| Crystal | Space group | Case | Method | Remark | Result | experiment |
|---|---|---|---|---|---|---|
| famatinite Cu3SbS4 | - | - | rMS-RPBEl | - | density of states within about 0.4 eV of the Fermi energy 0.251 states/eV per atom | - |
| CsB3H3 | Fm-3m | Si_B defect, 1 in 24 | DFT-LDA | doubtful: it includes the strain energy of another functional's geometry | substitutional energy 3.44 eV | - |
| In3Se4 | R-3m | - | r²SCAN+D3(BJ)-ATM+SOC | doubtful: it includes the strain energy of another functional's geometry | formation energy per atom -0.66 eV/atom | - |
| RuPt14Pd | P4/mmm | neutral Pt vacancy (site 2 of 5), 32-atom cell | GAM | - | density of states within about 0.4 eV of the Fermi energy 1.576 states/eV per atom | - |
| VPtGa | Cmcm | Mo_V defect, 1 in 8 | GGA-PBEsol | - | density of states within about 0.4 eV of the Fermi energy 0.882 states/eV per atom; spin polarisation in the vicinity of the Fermi level 5.53 %; total spin magnetic moment of the cell 0.576 μ_B; maximum spin magnetic moment on a single atom 1.445 μ_B | - |
| Y2Pt3PdGe4 | C222 | Ag_Pt defect (4-fold site), 1 in 9 | r²SCAN | - | density of states within about 0.4 eV of the Fermi energy 0.425 states/eV per atom | - |
| TaCr3S8 | R-3m | V_S^{0} defect (next to 3 Cr), 24-atom cell | r²SCAN | - | average outward displacement of the defect's nearest neighbors 0.162 Å; largest displacement magnitude among host-lattice atoms 0.203 Å | - |
| MnFe5Ni | R3m | - | MACE-MPA-0 (machine-learned potential) | - | bulk modulus 115 GPa | - |
| La2Pd4Sn3Ge | C222 | Mg substituting for Sn (4-fold site), 1 in 9 | GGA-PBEsol | - | density of states within about 0.4 eV of the Fermi energy 0.576 states/eV per atom | - |
| trirutile ZnTa2O6 (100) surface | - | 7.1 Å film | vdW-DF3-opt2 | - | calculated bandgap energy 3.30 eV | bulk ZnTa2O6 (Pbcn): band gap = 4.36 eV |
| W2FeB2 | P4/mbm | - | HSE | - | density of states within about 0.4 eV of the Fermi energy 0.323 states/eV per atom; spin polarisation in the vicinity of the Fermi level 16.80 %; maximum spin magnetic moment on a single atom 2.641 μ_B | - |
| HfPt2O6 (11-20) surface | P-31m | 10.4 Å film | vdW-DF3-opt2 | doubtful: it includes the strain energy of another functional's geometry | E_surf 2.02 J/m^2 | - |
| CaMg2Cu4 | - | (100)-cut slab, about 13 Å thick (on the ordered crystal's own axes), with Li for the outermost Cu | GGA-PBEsol | - | vacuum work function 2.98 eV | - |
| YPt2Pd3 | R-3m | - | r²SCAN | - | a-axis lattice constant 5.659 Å; unit-cell edge length c 21.34 Å; ρ 13.44 g/cm³; mean nearest-neighbour (NN) spacing 2.804 Å; closest atom–atom distance 2.778 Å | - |
| La2Zr2O5Te2 | I4/mmm | - | GGA-PBEsol | - | lowest zone-center optical phonon frequency (negative if imaginary) 43.16 cm-1 | - |
| InGa3PSb3 | P1 | Ge_Sb defect (next to 3 Ga and 1 In), 1 in 12 | r²SCAN+D3(BJ)-ATM | doubtful: it includes the strain energy of another functional's geometry | substitutional energy 0.52 eV | - |
| TaTe3 | P21/m | - | PET-MAD-S 1.6+D3(BJ) (machine-learned potential) | - | lowest zone-center optical phonon frequency (negative if imaginary) 40.24 cm-1 | - |
| YCoSi | P4/nmm | Si_Co^{0} defect, 24-atom cell, from the pure elements | PET-OMat-S (machine-learned potential) | - | defect formation energy 0.89 eV | - |
| CaMgGe (100) surface | Pnma | 7.4 Å film | HSE03+SOC | - | E_vac − E_VBM 2.09 eV | - |
| Ca2Pd3Si | R-3m | Ga_Si defect, 1 in 4 | HSE | - | density of states within about 0.4 eV of the Fermi energy 0.229 states/eV per atom | - |
| HfAgZn | - | (100)-cut slab, about 8 Å thick (on the ordered crystal's own axes) | optB86b-vdW | - | vacuum work function 4.05 eV | - |
| PtSi (101) surface | I4/mcm | 8.0 Å film | r²SCAN+SOC | - | calculated bandgap energy 0.00 eV | bulk PtSi (B31, Pnma): band gap = 0 eV (a metal, no gap) |
| CsZn2BO3Cl2 | R32 | - | PBEsol+D3 | - | electron effective mass m* 0.48 m₀ | - |
| Li2SiO3 | Cmc21 | - | r²SCAN | - | average volume per atom 9.7 Å3/atom | volume = 9.84 Å³/atom (diffraction) |